{"formula": "tetragonal La2 O1 Pt2 Y2", "sg": "I4/mmm, No. 139", "xc": "r2SCAN", "bulk resistivity at room temperature [μΩ-cm]": 46.3}
{"formula": "AgCu2SiS4", "sg": "I-42m", "xc": "r2SCAN", "bulk resistivity at room temperature [μΩ-cm]": 92.4}
{"formula": "hexagonal C5 V3 W2", "sg": "P6̄m2, No. 187", "xc": "r2SCAN", "remark": "doubtful", "bulk resistivity at room temperature [μΩ-cm]": 112.2}
{"formula": "hexagonal As2 Pt1 Ti6", "sg": "P6̄2m, No. 189", "xc": "PBEsol", "bulk resistivity at room temperature [μΩ-cm]": 50.4}
{"formula": "cubic Zn6 Zr1", "sg": "Fm3̄m, No. 225", "xc": "r2SCAN", "bulk resistivity at room temperature [μΩ-cm]": 89.4}
{"formula": "Sr2NiSi3", "sg": "Pmm2", "xc": "r2SCAN", "bulk resistivity at room temperature [μΩ-cm]": 29.5}
{"formula": "rhombohedral Al1 Ba1 Ga1 Pd1", "sg": "R3m, No. 160", "xc": "r2SCAN", "remark": "doubtful", "bulk resistivity at room temperature [μΩ-cm]": 136.9}
{"formula": "hexagonal Al1 Ga1 Sc1", "sg": "P6̄m2, No. 187", "xc": "PBEsol", "bulk resistivity at room temperature [μΩ-cm]": 20.3}
{"formula": "HfGe", "sg": "P63/mmc", "case": "started as NiAs type", "expt.": "HfGe (Pnma): resistivity = 160 μΩ cm (polycrystal, 293 K, four-probe)", "xc": "PBEsol", "remark": "doubtful: two programs disagree under PBEsol", "bulk resistivity at room temperature [μΩ-cm]": 25.2}
{"formula": "trigonal Cu1 Ni1 Sb2", "sg": "P3̄m1, No. 164", "xc": "PBEsol", "bulk resistivity at room temperature [μΩ-cm]": 8.5}
{"formula": "trigonal N2 Sc3", "sg": "P3̄m1, No. 164", "xc": "r2SCAN", "bulk resistivity at room temperature [μΩ-cm]": 20.7}
{"formula": "trigonal Al10 Mo1 Nb1", "sg": "P312, No. 149", "xc": "PBEsol", "bulk resistivity at room temperature [μΩ-cm]": 27.5}